Computed values

- Nd-doped polar orthorhombic ZrO2 (Pca2₁) with Nd on 6.25% of cation sites and charge-compensating vacancies on 1.56% of O sites, stress-free, one quasi-random Zr30Nd2O63 cell, uniform polarization reversal with the polar and spacer layers swapping roles: r²SCAN (remark: not checked against measurements) energy barrier for polarization reversal 33.2 meV per formula unit, ΔE(reversed − initial), same dopant site occupancy 20.8 meV per formula unit, ferroelectric polarization Ps along c, half of the total reversal 2P_s 43.8 μC/cm2
- wurtzite-structure AlN with 16.7% of its cation sites occupied by Lu, (0001) film at +3% biaxial strain, one quasi-random Al40Lu8N48 cell, uniform polarization reversal through the layered hexagonal structure: r2SCAN+rVV10 mean anion shift relative to the cation sublattice 0.994 Å, effective charge per anion over the polarization reversal path -3.07 e
- clean tungsten (110) surface, reaction Hf(OiPr)4 → C12H27HfO4* + H* (by C-H scission; Hf(OiPr)4 = tetraisopropoxohafnium) at a full inhibitor layer of aniline (bound by aniline → C6H6N* + ½ H2; 2.0 per nm²), 1.48 nm² cell, gas at 10 Pa: transition-state theory on rev-vdW-DF2//r2SCAN+rVV10 (remark: not checked against measurements; assumes that the H is carried off; no path to this product was searched; with estimated vibrations) log10(net TOF / s⁻¹) at 150 °C, without competing reactions -3.6, log10(net TOF / s⁻¹) at 250 °C, without competing reactions -3.3, log10(net TOF / s⁻¹) at 350 °C, without competing reactions -3.7
- H-terminated 4H-SiC(0001) (one H per surface Si atom), etch step (*C)3SiF + HF(g) + H2O(g) → (*C)2SiF2 + *CH + H2O(g) (HF breaking the Si-C back bond, with H2O as the proton's relay), 0.98 nm² cell: HSE06-D3(BJ)//r2SCAN+rVV10 (remark: not checked against measurements; on the hexagonally stacked one of this polytype's two terraces) simultaneous adsorption energy of both reactant molecules (below zero when bound) -0.74 eV, reaction energy from separated reactants to separated products 0.93 eV, energy of reaction from infinitely separated reactants to surface-bound products prior to desorption 0.76 eV, desorption energy E_des of the volatile product 0.17 eV
- amorphous InGaZnO4 quenched at 3 K/ps, O atom (of a hydroxyl; neighbours Zn at 2.02 Å (which has 4 O), In at 2.15 Å (6 O), In at 2.46 Å (6 O); H at 0.969 Å; 0.97 Å from the defect) at interstitial H (charge +1; as a hydroxyl; nearest metals Zn at 2.4 Å, In at 2.6 Å, In at 2.7 Å, In at 2.8 Å and In at 2.8 Å): r²SCAN (remark: such values missed their lab check; a learned potential made the glass) C_Q (e²qQ/h) of ¹⁷O -6.12 MHz, EFG asymmetry parameter η 0.44
- interstitial O near the interface of HfO2/SiO2 on Si(001), 0.8 Å into the Si from interface 1, the upper (001) face of Si against SiO2, bonded to 2 Si at charge 0, Fermi level at the VBM of Si, against O2 molecules: HSE (remark: one site in one model; not converged with the cell's size; not checked against measurements) ΔEf, charge state 0 -4.08 eV
- the reaction SiHBr* → SiBr* + H* on Mo(321): optB88-vdW//rev-vdW-DF2 (remark: the same calculation in rev-vdW-DF2 missed its lab check; the path may rise further; only an estimate, as no saddle converged; the top lies below the separated reactants or products) ETS − EIS, with the adsorbed reactant as initial state 0.09 eV
- interstitial H near the interface of HfO2/SiO2 on Si0.75Ge0.25(001) strained to Si, 1.6 Å into the amorphous SiO2 from interface 4, the lower (001) face of Si0.75Ge0.25 against SiO2, bonded to 1 O at charge +1, bonded to 1 Si at charge -1, Fermi level at the VBM of Si0.75Ge0.25, against H2 molecules: HISS (remark: one site in one model; probably a metastable form; the H stays a proton, with its electrons on the stack's own atoms; not checked against measurements) ΔEf, charge state 0 1.77 eV
- Pt8Al21 in I41/a: optB88-vdW//rev-vdW-DF2 formation enthalpy -0.78 eV per atom; vs measured: formation enthalpy = -2088 kJ/mol (quoted from the de Boer and Pretorius compilations)
- an O vacancy in amorphous In-Ga oxide (In:Ga = 3:1), 180-atom sample no. 4: r2SCAN + transition-state theory (remark: a learned potential made the glass; not checked against measurements; corrected for the glass's own relaxation; a lower path may be missing) activation energy of diffusion for the defect in the +2 charge state, 100–400 °C 1.32 eV, lg(D0 / cm² s⁻¹), charge state +2, Arrhenius fit over 100–400 °C -1.8
- charge-compensated Y/Ce co-doped polar orthorhombic Hf0.5Zr0.5O2 (Pca2_1) with Y on 6.25% and Ce on 3.12% of cation sites and vacancies on 1.56% of O sites, stress-free, one quasi-random Zr15Hf14Y2CeO63 cell, uniform polarization reversal through the tetragonal structure: r2SCAN+rVV10 cell volume per cation at the saddle point 34.05 Å^3, theoretical energy band gap (at the transition state) 2.46 eV
- layered hexagonal (held flat) ZnO with Mg on 50% of the cation sites, with the dopants filling whole columns along c, stress-free, Zn24Mg24O48 cell: r²SCAN (remark: not checked against measurements) ΔE vs. wurtzite (B4) 18.2 meV per formula unit
- a-In–Ga–Zn–O with cation ratio In:Ga:Zn = 1:3:2, O atom (bonded to 1 In, 1 Ga and 1 Zn; 3.61 Å from the defect) at an O vacancy (charge +2; the missing O was bonded to 2 In, 1 Ga and 1 Zn; nearest metals In at 2.1 Å, Ga at 2.2 Å, Zn at 2.5 Å, Zn at 3.6 Å and In at 3.6 Å): HSE06 on r2SCAN geometries (remark: such values missed their lab check; a learned potential made the glass) C_Q (e²qQ/h) of ¹⁷O 4.66 MHz
- bare C54-TiSi2(001) slab, reaction Hf(NMe2)4 → C8H23HfN4* + H* (by C-H scission; Hf(NMe2)4 = tetrakis(dimethylamido)hafnium) at a full inhibitor layer of acetylacetone (enol) (bound by Hacac → C5H7O2* + H*; 2.6 per nm²), 1.57 nm² cell: optB88-vdW//r2SCAN+rVV10 (remark: not checked against measurements; the slab has a lower form) apparent activation energy relative to the separated reactants 0.90 eV, reaction barrier from the adsorbed state 1.66 eV, change in transition-state energy on inhibition, inhibited minus uninhibited, most favourable site on each surface 3.20 eV
- the gas-phase reaction SiH2I2 + NH3 → SiH2I(NH2) + HI: transition-state theory on CCSD(T)//PBE0-D3(BJ) (remark: not checked against measurements; the barrier from the reactants' complex may be much higher) log10 of the pseudo-first-order rate constant in s⁻¹ at 100 Pa of co-reactant and 200 °C 0.5, log10 of the pseudo-first-order rate constant in s⁻¹ at 100 Pa of co-reactant and 300 °C 0.9, log10 of the pseudo-first-order rate constant in s⁻¹ at 100 Pa of co-reactant and 400 °C 1.2
- solid Cu2(C10H21N2)2 (C10H21N2 has SMILES CCC(C)N=C(C)[N-]C(C)CC), molecular crystal, space group C2/c, 2 formula units per primitive cell, an ordered model of a disordered crystal: r2SCAN-D4//rev-vdW-DF2 (remark: the same calculation in rev-vdW-DF2 missed its lab check on differences between like compounds; melting and decomposition are ignored; this method overstates metal-organics' vapor pressures, on average over tenfold; the crystal's structure is less sure, from a coarse mesh; a very soft mode may overstate the entropy and pressure) decadic logarithm of the saturation pressure p_sat in Pa at 25 °C -3.4, decadic logarithm of the saturation pressure p_sat in Pa at 125 °C 2.0, decadic logarithm of the saturation pressure p_sat in Pa at 175 °C 3.7, decadic logarithm of the saturation pressure p_sat in Pa at 225 °C 5.1, T_sub(P_vap = 1 Torr) 402 K
- a-In–Ga–Zn–O with cation ratio In:Ga:Zn = 1:1:2, Zn atom (bonded to 4 O; 3.98 Å from the defect) at interstitial H (charge -1; as H on metal; nearest metals Zn at 1.7 Å, Ga at 1.7 Å, Zn at 2.9 Å, Zn at 3.0 Å and In at 3.3 Å): HSE06 on r2SCAN geometries (remark: such values missed their lab check; a learned potential made the glass; usually not the lowest form at this charge; includes a lasting rearrangement of the glass) nuclear quadrupole coupling constant C_Q of ⁶⁷Zn 34.2 MHz
- zinc-blende GaAs in F-43m, O on As's site, charge 0, spin 1/2, about C3v symmetry, nucleus: As with 4 Ga at 2.45 to 2.48 Å, 8.33 Å from the atom with the most spin, mean of 6 alike: HSE (remark: this charge is never the stable one; the isotropic part lacks core polarization; in a test radical the isotropic part was over 25% off the all-electron value) ⁷⁵As isotropic hfcc 6.99 MHz, ⁷⁵As anisotropic hyperfine constant b (A∥ = a + 2b) 0.67 MHz
- cubic diamond (C), Ti_C center, charge -1, spin 1/2, about D2d symmetry, nucleus: Ti with 12 C at 1.85 to 2.58 Å, part of the defect and with the most spin: HSE (remark: transition-metal guests' couplings missed their lab check; much of the isotropic part may be the PAW potential's error; the orbital term is left out, and may be large) isotropic HFCC of titanium-47 21.3 MHz
- monoclinic HfO2 of space group P21/c doped with Al (6.25% of cation sites) and Sc (6.25% of cation sites), compensated by vacancies on 3.12% of O sites, stress-free, one quasi-random Hf28Al2Sc2O62 cell: r2SCAN+rVV10 (remark: not checked against measurements) bulk modulus K (VRH) 195 GPa, Hill shear modulus, GH 96 GPa
- cubic BN, O_N-O_N, charge 0, atom: O with 3 B at 1.53 to 1.54 Å, part of the defect: r2SCAN ΔSCF (remark: such values missed their lab check) O 1s core-level shift with respect to O_N in the +1 charge state -1.64 eV, initial-state component of the O 1s XPS chemical shift, referenced to oxygen substituting for nitrogen in the +1 charge state -2.12 eV, final-state component of the O 1s CLS (vs. O_N with q = +1) 0.48 eV
- SiO2 on Si(001) (model 2), O atom (bonded to 2 Si at 1.61 to 1.65 Å with an angle of 137°; 2.3 Å from the defect's centre; 0.3 Å into the amorphous SiO2 from the interface) at an O vacancy with added H (charge -1; 1.1 Å into the Si from the interface) in a stack: PBEsol ΔSCF on HSE06 geometries (remark: atoms' shifts narrowly missed their lab check; one small model of the interface; the passivant doesn't stay bonded at the defect) O 1s XPS peak shift toward higher binding energy from the average position inside the amorphous SiO2 before the defect is introduced -1.21 eV, ΔE_init(O 1s) relative to the mean binding energy inside defect-free a-SiO2 -0.26 eV, final-state relaxation component of the oxygen 1s photoemission shift from the average line inside the amorphous SiO2 before the defect is introduced -0.95 eV
- two CsCl-type NiAl(110) electrodes joined by 3.4 Cl atoms per nm², listed from the bottom up, close-packed rows parallel: r2SCAN + Landauer transport (remark: this method missed its lab check on sharp joins of pure metals; an idealized interface; a lower structure may exist) AR 0.957 fΩ m², electron reflection coefficient R (mean) 49.6 %, specific Landauer conductance (per unit area) 0.5177 ×10¹⁵ S/m²
- reaction Co(Cp)* + O* → Co* + cyclo[CH(O)CHCHCHCH]* on Co(0001): optB88-vdW//rev-vdW-DF2 (remark: the same calculation in rev-vdW-DF2 missed its lab check; the saddle is only one stage's, and another may be higher; a lower path, on which other bonds change too, may exist; DFT didn't follow the whole path) activation barrier with respect to the separately adsorbed reactants 2.41 eV